Calculated properties

compound & symmetry & system & functional & volume [Å³ per atom] & lab value \\
\hline
HfCo$_2$PdSi$_4$ & Pm & -0.75% biaxial strain in the (010) plane & PBE & 13.9 & - \\
GST124 & R$\bar{3}$m & - & PBEsol & 28.9 & - \\
Cu2CdHfO4 & C2/m & +1% biaxial strain in the (001) plane & MACE-MPA-0 (machine-learned potential) & 14.9 & - \\
Si$_2$GeSn & P3m1 & - & r²SCAN & 24.2 & - \\
lithium metasilicate & Cmc2$_1$ & -2.4% biaxial strain in the (001) plane & rev-vdW-DF2 & 9.6 & unstrained Li2SiO3 (Cmc21): volume = 9.84 Å³/atom (diffraction) \\
ZrNbRu$_2$Si$_2$ & Pm & +2% uniaxial strain along [100] & PET-MAD-S 1.6 (machine-learned potential) & 15.3 & - \\
SnSi$_5$C$_4$Ge$_2$ & P3m1 & +2.4% uniaxial strain along [1-100] & PBE & 14.8 & - \\
BaFe$_2$P$_2$ & I4/mmm & at 2.5 GPa & PET-OMat-S (machine-learned potential) & 17.6 & BaFe2P2 (I4/mmm) at ambient pressure: volume = 18.35 Å³/atom (diffraction) \\
WNbVSi6 & P2 & - & rev-vdW-DF2 & 13.8 & - \\
Li$_2$VScO$_4$ & P2/m & - & PBE & 9.7 & - \\
ordered Ba₀.₅Sr₀.₅HfO₃ & P4/mmm & - & PBEsol & 14.1 & - \\
hcp zirconium & - & - & r²SCAN & 23.4 & volume = 23.28 Å³/atom (diffraction) \\
half-Heusler NiMnSb & F-43m & - & MACE-MPA-0 (machine-learned potential) & 17.3 & volume = 17.23 Å³/atom (diffraction) \\
Cs$_2$AgScCl$_6$ & P4/mmm & +0.75% biaxial strain in the (001) plane & LDA & 26.9 & - \\
LaPd$_2$Ge$_2$ & I4/mmm & at 4 GPa & PBE & 19.1 & - \\
HfTi$_3$Si$_4$ & Pm & +3% biaxial strain in the (001) plane & PET-MAD-S 1.6 (machine-learned potential) & 15.9 & - \\
HfTa5C6 & P-3m1 & +1.2% uniaxial strain along [0001] & PBEsol & 11.2 & - \\
TaNbC$_2$ & Imm2 & - & PBEsol & 11.3 & - \\
GeSi$_4$ & C2/m & +1% uniaxial strain along [010] & GFN1-xTB (tight binding) & 22.5 & - \\
Sr$_2$HfTiO$_6$ & Amm2 & - & SevenNet-0 (machine-learned potential) & 13.5 & - \\
InGa$_2$Sb$_3$ & C222 & - & PBEsol & 30.5 & - \\
WMo$_3$S$_5$Se$_3$ & Cm & - & MACE-MPA-0+D3(BJ) (machine-learned potential) & 18.7 & - \\
Ba2SrTi3O9 & Cmmm & - & MACE-MPA-0 (machine-learned potential) & 12.8 & - \\
Ba$_2$ZrSnO$_6$ & P4/mmm & -0.5% biaxial strain in the (001) plane & rigid-ion Morse (force field) & 14.3 & - \\